r²SCAN run on MgV2O6 (magnesium metavanadate) in C2/m finished: unit cell dimension a = 9.742 Å, b-axis length = 3.449 Å, cell parameter along the c axis = 7.011 Å, mass density = 3.164 g/cm^3, mean NN distance = 1.737 Å, ∠(a, c) of the conventional cell = 98.10 °; vs experimental value: a = 9.279, b = 3.502, c = 6.731 Å (powder, X-ray diffraction, on the paper's own axes)
PET-OMat-S (machine-learned potential) run on LaIrSi3 in I4mm, substitutional As impurity at the Si site (AsSi) (5-fold site), site fraction 1/15 finished: substitutional energy = -0.1 eV
r2SCAN+D3(BJ) run on Al2SeS in P-6m2, P substituting for S, 1 in 8 (remark: doubtful: it includes the strain energy of another functional's geometry) finished: substitutional energy = 2.2 eV
GGA-PBE run on IrRhZnGe in F-43m finished: unit cell dimension a = 6.084 Å, mass density = 12.78 g/cm^3, mean NN distance = 2.634 Å, shortest interatomic contact = 2.634 Å